DFT results

CrV3P4 in Pm, +1% biaxial strain in the (001) plane by r2SCAN -> lattice constant a 5.491 Å, lattice constant b 3.186 Å, lattice constant c 6.021 Å, density 5.183 g/cm³, mean distance to the nearest neighbour 2.322 Å, shortest distance from P to its first shell of neighbours 2.299 Å
PtCu2Al in P4/mmm by r2SCAN -> calculated band gap 0.00 eV
orthorhombic Ag1 Co3 Fe1 in Cmcm by r2SCAN -> density of states within about 0.2 eV of the Fermi level 0.742 states/eV per atom, spin polarisation near the Fermi level -61.59 %, largest spin moment on one atom 2.928 μB
Ag2Li2TiS4 in I-42m by PBEsol -> bulk modulus 49 GPa
GdAu2Li in Fm-3m by HSE06 -> density of states within about 0.2 eV of the Fermi level 0.515 states/eV per atom, spin polarisation near the Fermi level 11.39 %, elastic constant C11 83.98 GPa, elastic constant C12 62.61 GPa, elastic constant C44 -10.66 GPa, largest spin moment on one atom 7.177 μB
hexagonal C2 Nb4 Sn1 Zn1 in P-6m2 by PET-OMat-S (machine-learned potential) -> energy of formation -0.41 eV/atom
Ba3Ti2O7 in Imm2, -3% biaxial strain in the (010) plane by rigid-ion Morse (force field) (remark: doubtful) -> energy relative to the unstrained cell 16.56 meV/atom, mean in-plane stress, positive in tension -6.555 GPa
tetragonal HgS (mercuric sulfide) in P4_2/mnm by PET-OMat-S (machine-learned potential) -> volume 28.4 Å³/atom; vs measured: HgS (F-43m): volume = 25.05 Å³/atom (diffraction)
Np2Pt2Sn in P4/mbm by MACE-MPA-0 (machine-learned potential) -> lowest optical phonon at the zone centre (negative if imaginary) 44.55 cm⁻¹
tetragonal CdAs2 (cadmium diarsenide) in I4_122 by GLLB-SC (remark: doubtful) -> hole mass (harmonic mean over directions) 0.210 m_e; vs measured: hole mass = 0.346 m_e (in the basal plane, cyclotron resonance)
monoclinic Mn4 Ta1 Ti3 in C2/m by AM05 -> density of states within about 0.4 eV of the Fermi level 1.097 states/eV per atom
PuBr3 (plutonium tribromide), freestanding sheet by HSE12 -> largest spin moment on one atom 4.989 μB
RbLiMgSe2 in I-4m2 by SevenNet-0 (machine-learned potential) -> elastic constant C44 4.93 GPa, Poisson's ratio (Hill average) 0.293, longitudinal speed of sound in a polycrystal 3.134 km/s, transverse speed of sound in a polycrystal 1.696 km/s, elastic Debye temperature 187.7 K
ZnInPO in Pmc21, -0.75% uniaxial strain along [100] by WC -> density of states within about 0.2 eV of the Fermi level 0.087 states/eV per atom
HfSeTe in I212121 by TPSS (remark: doubtful: it includes the strain energy of another functional's geometry) -> energy of formation -0.72 eV/atom
hexagonal Mo1 Ni7 in P-6m2 by HSE12s -> lowest optical phonon at the zone centre (negative if imaginary) 87.67 cm⁻¹
rhombohedral Al1 As4 B3 in R3m, ε_[1-100] = +1%, uniaxial by HSE12 -> calculated band gap 0.91 eV
TiNb2Ge in Cmcm by PBEsol -> elastic Debye temperature 350.7 K
rhombohedral As4 Te3 in R-3m, (0001) biaxial strain, ε = -1.6% by r2SCAN (remark: doubtful) -> density of states within about 0.2 eV of the Fermi level 0.118 states/eV per atom
rhombohedral ordered InP0.25Sb0.75 in R3m by PET-OMat-S (machine-learned potential) -> lowest optical phonon at the zone centre (negative if imaginary) 22.91 cm⁻¹
trigonal Hf1 O9 Sc2 Sr3 in P-3m1 by SevenNet-0 (machine-learned potential) -> energy of formation -3.01 eV/atom
V2Ir3Zn in P4/mmm by PBEsol -> density of states within about 0.2 eV of the Fermi level 0.886 states/eV per atom
monoclinic B1 Ge1 Si2 in C2/m by r2SCAN (remark: doubtful: a label or description may not fit the structure that was computed) -> energy of formation 0.92 eV/atom
Hf2VS5Te in P3m1, on the lattice of Hf2TaS5Te by r²SCAN+rVV10 -> net moment 0.13 μB/atom
Cd3Zn4S3Se4 in R3m by MACE-MPA-0 (machine-learned potential) (remark: without LO-TO splitting) -> top optical phonon 253 cm-1
SrO2 in I4/mmm by PBEsol -> volume 13.7 Å³/atom; vs measured: volume = 13.76 Å³/atom (diffraction)
InGa4AlN6 in Pmm2 by PET-MAD-S 1.6 (machine-learned potential) -> volume 11.8 Å³/atom
rock-salt indium(III) arsenide by MS0 -> energy of formation -0.05 eV/atom; vs measured: InAs (zincblende, F-43m): formation enthalpy = -57.7 kJ/mol (300 K)
hexagonal SiSe2 (silicon diselenide) in P6_3/mmc by HSE06+D3(BJ) (remark: doubtful: it includes the strain energy of another functional's geometry) -> energy of formation 0.09 eV/atom; vs measured: SiSe2 (Ibam): formation enthalpy = -180 kJ/mol, or -0.61 eV/atom (298 K, thermochemical tables)
hexagonal Fe2 Pd7 in P-62m, in the Fe2Ni7 lattice by PBEsol -> density of states within about 0.2 eV of the Fermi level 0.746 states/eV per atom, spin polarisation near the Fermi level -14.78 %, largest spin moment on one atom 2.707 μB
rhombohedral Co3 Ga4 Pt1 in R3 by r2SCAN -> net moment 0.37 μB/atom
monoclinic C1 Cl2 N2 Pb2 in C2/m by MACE-MPA-0 (machine-learned potential) (remark: doubtful: it relaxed to a cell whose proportions differ from the given one's by over 8%) -> lowest optical phonon at the zone centre (negative if imaginary) 42.00 cm⁻¹